According to mBEEF, HfPtGa in P-6m2 has an average volume per atom of 16.4 Å3/atom.
At the r2SCAN+D3(BJ) level, ordered Cs0.5Li0.5CuBr2 in I222 shows a theoretical E_g^dir of 3.062 eV.
According to r2SCAN+rVV10, Swarts reagent in Ama2 (at 1.5 GPa) has a theoretical E_g^dir of 5.312 eV.
According to r²SCAN, La2YO3 in P-3m1 (+2.4% biaxial strain in the (0001) plane) has an ε_⊥ (normal to the (0001) plane) of -2.609 %.
At the HISS+SOC level, ordered InAs0.8Sb0.2 in I-4m2 (+2.4% uniaxial strain along [001], other dimensions held) shows a theoretical energy band gap of 0.22 eV.
At the r²SCAN level, GaAlBP3 in P3m1 (+1.5% biaxial strain in the (0001) plane) shows an ε_⊥ (normal to the (0001) plane) of -0.590 %.
At the HSE12 level, V3Ta2WC6 in P4mm shows a theoretical energy band gap of 0.00 eV.
At the HSE level, Sr2RuAgN in P4/mmm shows an average volume per atom of 22.5 Å3/atom.
According to GGA-PBEsol, NaNCO in R-3 (at 4 GPa) has a lowest optical-branch frequency at the BZ center (negative for an imaginary mode) of 43.71 cm⁻¹, an average electronic part of the relative permittivity of 2.297, a static refractive index n(0) averaged over directions of 1.516 and a n_e − n_o of 0.295.
At the r²SCAN level, YZrF6 in Fm-3m (+1.5% uniaxial strain along [110], other dimensions held) shows an electronic density of states near the Fermi level (within about 0.2 eV) of 1.020 states/eV per atom, a strain energy of 1.627 meV atom⁻¹ and an axial stress under uniaxial loading (tensile positive) of 1.699 GPa.
According to HISS, MgTiCuPt in F-43m has a theoretical energy band gap of 0.00 eV.
According to r2SCAN+SOC, VHf2NbC4 in Cmmm (remark: doubtful: it includes the strain energy of another functional's geometry) has an enthalpy of formation of -0.80 eV atom⁻¹.
At the SCAN level, Al2BiSbTe4 in P2/m (at 3 GPa) shows an electronic density of states near the Fermi level (within about 0.2 eV) of 0.439 states/eV per atom.
At the r2SCAN0 level, Rb2HfIBr5 in I4mm (+1.5% shear strain between [110] and [001]) shows a theoretical energy band gap of 4.73 eV.
At the r²SCAN level, NbMoSe3Te in P3m1 shows an electronic density of states near the Fermi level (within about 0.2 eV) of 0.507 states/eV per atom.
According to r2SCAN+D3(BJ), InSbSeTe2 in C2/m (+1% uniaxial strain along [010]) has a lowest optical-branch frequency at the BZ center (negative for an imaginary mode) of 39.25 cm⁻¹.
At the AM05 level, YMgRh2Ge2 in P-3m1 shows a theoretical energy band gap of 0.00 eV.
At the DFT-LDA level, rock-salt gallium mononitride (+3% biaxial strain in the (110) plane) (remark: without LO-TO splitting) shows a highest Γ-point phonon frequency of 223 cm⁻¹. Experimentally, unstrained GaN (F-43m) has a highest zone-centre phonon of 552 cm⁻¹.
According to HSE, LiCuZn2 in Immm has an average volume per atom of 13.3 Å3/atom.
According to DFT-LDA, HfAg in Pmma has an electronic density of states near the Fermi level (within about 0.2 eV) of 0.982 states/eV per atom and an average v_F of 3.437 10⁵ m/s.
According to RS-DDH, Bi2SO6 in C2/c has a theoretical energy band gap of 4.44 eV.
At the DFT-LDA level, YInAl2N4 in I-4 (remark: doubtful) shows a directionally averaged hole effective mass (harmonic mean) of 1.329 m₀.
According to r2SCAN+D3(BJ)+SOC, ordered Mg0.5Zn0.5Se0.5Te0.5 in Cc has an electron effective mass m* of 0.17 m₀.
At the HSE level, ordered Sc0.5Al0.5N in P3m1 shows a theoretical energy band gap of 4.44 eV.
At the r2SCAN+SOC level, In5Sn in Cmmm (remark: doubtful: it includes the strain energy of another functional's geometry) shows an enthalpy of formation of 0.04 eV atom⁻¹.
According to MACE-MPA-0 (machine-learned potential), ordered Pt4Sn0.5Ge0.5 in C2/m has a K_0 of 189 GPa.
At the HSE level, ordered Mg0.6Zn0.4S in C2/m shows a theoretical E_g^dir of 2.421 eV.
According to PET-MAD-S 1.6 (machine-learned potential), Ta3W2Ti in P3m1 has an enthalpy of formation of -0.05 eV atom⁻¹.
According to GGA-PBEsol, hexagonal zinc telluride in P6_3mc (+2.4% biaxial strain in the (0001) plane) has a strain energy of 8.926 meV atom⁻¹ and an average in-plane stress (σ_xx + σ_yy)/2 (tensile > 0) of 2.363 GPa.
At the DFT-LDA level, Mn5Ge in P-3m1 (remark: doubtful) shows an average volume per atom of 10.6 Å3/atom.
At the r²SCAN level, Sc2Ru3Sn in P-3m1 shows a lattice parameter a of 4.550 Å, a unit-cell parameter c of 5.431 Å, a mass density of 8.727 g/cm^3 and a mean nearest-neighbour distance of 2.708 Å.
At the DD-r2SCANH level, ordered Hg0.5Zn0.5S in Pna2_1 (-1% biaxial strain in the (001) plane) shows a theoretical energy band gap of 1.98 eV.